high quartz (silicon dioxide), -1.2% (101̄0) biaxial strain
functional: r2SCAN meta-GGA
average volume per atom: 13.5 Å3/atom
expt.: unstrained SiO2 (P6222): volume 13.23 Å³/atom (diffraction)

Ni₂Ge (dinickel germanide) (space group P6₃/mmc, No. 194), under 3 GPa
functional: SevenNet-0 (machine-learned potential)
average volume per atom: 11.7 Å3/atom

Ca₃Au₈ (space group Im3̄m, No. 229)
functional: r2SCAN meta-GGA
formation energy from the elements: -0.54 eV per atom

NbN (niobium mononitride) (space group P6₃mc, No. 186)
functional: DFT (PBEsol)
remark: doubtful: it includes the strain energy of another functional's geometry
energy relative to the P63/mmc phase: 437.1 meV per atom

MgGeTe₃ (space group Pm, No. 6), +1.2% (001) biaxial strain
functional: rev-vdW-DF2
elastic strain energy: 1.310 meV per atom
average in-plane normal stress (+ tensile, − compressive): 0.578 GPa

ordered SrHf₀.₅Zr₀.₅O₃ (space group P4/mbm, No. 127), +2.4% (001) biaxial strain
functional: DFT (PBE)
effective mass of electrons: 0.65 m₀

Li₂PbIn (space group P4/mmm, No. 123)
functional: DFT (PBE)
bulk modulus B: 30 GPa

Ir₃Cu₃Al₂ (space group R3̄m, No. 166)
functional: DFT-LDA
density of electronic states g(E) within roughly 0.2 eV on either side of the Fermi level: 0.686 states/eV per atom

GeBi₂SeTe₃ (space group Imm2, No. 44), under 3 GPa
functional: DFT (PBEsol)
average volume per atom: 29.3 Å3/atom

ordered Cd₀.₅Hg₀.₅S₀.₂₅Te₀.₇₅ (space group Pm, No. 6), +2.4% biaxial strain in (100), no Poisson relaxation
functional: DFT (PBEsol)
elastic strain energy: 10.44 meV per atom
average in-plane normal stress (+ tensile, − compressive): 2.049 GPa

SiS₂ (silicon disulfide) (space group I4̄2d, No. 122), in the unit cell of GeS₂
functional: PET-OMat-S+D3(BJ) (machine-learned potential)
remark: doubtful: it relaxed to a cell whose proportions differ from the given one's by over 8%; without LO-TO splitting
highest phonon wavenumber at q = 0 (without LO–TO splitting): 514 cm^-1
expt.: unstrained SiS2 (bulk chain structure of edge-sharing tetrahedra, Ibam): highest zone-centre phonon 630 cm⁻¹ (Raman)

Pr₂O₃ (praseodymium sesquioxide) (space group P3̄m1, No. 164), uniaxial strain ∥ [0001]: -0.5%
functional: DFT (PBEsol)
unit-cell parameter a: 3.785 Å
c: 5.829 Å
calculated density: 7.573 g cm⁻³
⟨dNN⟩: 2.343 Å
min. O–1NN distance: 2.278 Å
distance from oxygen to the furthest atom in its first coordination sphere: 2.601 Å
expt.: unstrained Pr2O3 (D5_2 type, P-3m1): a = 3.86, c = 6.01 Å; unstrained Pr2O3 (hexagonal, P-3m1): density 7.07 g/cm³

Cu3TaAs2I2 (space group Cmm2)
functional: r2SCAN meta-GGA
computed band-gap energy: 0.59 eV

GeSi5C2 (space group Pmm2), -0.5% biaxial strain in the (001) plane
functional: DFT (PBE)
average volume per atom: 15.1 Å3/atom

ordered Hf₀.₅Zr₀.₅WMo (space group Imm2, No. 44), under 6 GPa
functional: r2SCAN meta-GGA
density of electronic states g(E) within roughly 0.2 eV on either side of the Fermi level: 0.441 states/eV per atom

LiMnBiF₆ (space group P321, No. 150)
functional: r2SCAN meta-GGA
computed E_CBM − E_VBM over the mesh k-points only (may exceed the true Eg, taken as 0 if below 0.1 eV): 3.31 eV

BiGaO3 (space group Pm-3m)
functional: DFT (PBE)
polycrystalline Poisson's ratio ν (Hill average): 0.279
polycrystalline longitudinal sound velocity: 5.646 km/s
shear sound speed (polycrystalline): 3.127 km/s
elastic Debye temperature θD: 454.8 K

NiCu₂ (space group I4/mmm, No. 139)
functional: DFT (PBEsol)
average volume per atom: 10.9 Å3/atom

Ga₂AlAs₃ (space group Imm2, No. 44), uniaxial strain ∥ [010]: -0.8%
functional: GLLB-SC
hole effective mass (harmonic mean over directions): 0.153 m₀

Cu2TlSe2O10 (space group C2/m), -1.5% biaxial strain in the (001) plane
functional: SevenNet-0 (machine-learned potential)
remark: doubtful: it relaxed to a cell whose proportions differ from the given one's by over 8%
elastic strain energy: 0.942 meV per atom
average in-plane normal stress (+ tensile, − compressive): -0.614 GPa

CsCl-type MgAu
functional: PW91
density of electronic states g(E) within roughly 0.2 eV on either side of the Fermi level: 0.280 states/eV per atom
Fermi-surface average of vF: 13.48 10⁵ m/s

6H-silicon carbide (space group P6₃mc, No. 186), starting from P63mc structure 2
functional: HSE03
computed band-gap energy: 2.71 eV
expt.: band gap 3.03 eV (6H, 300 K)

B1 tantalum monocarbide
functional: MACE-MPA-0 (machine-learned potential)
average volume per atom: 11.2 Å3/atom
expt.: volume 11.04 Å³/atom (diffraction)

ordered SrHf₀.₅Ti₀.₅O₃ (space group P4/mmm, No. 123), -1.5% (001) biaxial strain
functional: DFT (PBE)
average volume per atom: 12.9 Å3/atom

rutile hafnia
functional: DFT-LDA
remark: doubtful: it includes the strain energy of another functional's geometry
formation energy from the elements: -3.82 eV per atom
expt.: HfO2 (monoclinic, P21/c): formation enthalpy -1144.7 kJ/mol (298 K)

ordered In₀.₂₅Ga₀.₂₅Al₀.₅As₀.₂₅Sb₀.₇₅ (space group Pm, No. 6)
functional: revPBE
remark: doubtful: the gap is so narrow that the bands may be crossed or inverted
computed band-gap energy: 0.06 eV

ordered In₀.₅Ga₀.₅As₀.₅Sb₀.₅ (space group R3m, No. 160), uniaxial strain ∥ [112̄0]: +1.5%
functional: DFT-LDA
elastic strain energy: 1.434 meV per atom
uniaxial stress (tension positive): 1.153 GPa

Bi₂VAsO₈ (space group I4̄, No. 82)
functional: DFT (PBE)
average volume per atom: 13.1 Å3/atom

Cu3Ni (space group I4/mmm), +2% uniaxial strain along [100]
functional: r2SCAN meta-GGA
remark: doubtful: the average over energy may be far from the value at the Fermi level itself, and can even change the other way
density of electronic states g(E) within roughly 0.2 eV on either side of the Fermi level: 0.421 states/eV per atom

TlLaTa₂O₇ (space group P4/mmm, No. 123)
functional: SevenNet-l3i5 (machine-learned potential)
minimum optical phonon frequency ω_min at the Γ point (imaginary modes negative): -38.50 cm^-1

TiV₃O₈ (space group Pmm2, No. 25)
functional: DFT (PBE)
remark: doubtful: the cells may differ in a second way, such as a distortion that only some of them made, so their differences needn't come from the stated change
calculated density: 4.469 g cm⁻³
⟨dNN⟩: 1.851 Å

Fe4Co3Pd (space group Cmmm)
functional: DFT (PBEsol)
remark: doubtful: it includes the strain energy of another functional's geometry
formation energy from the elements: 0.05 eV per atom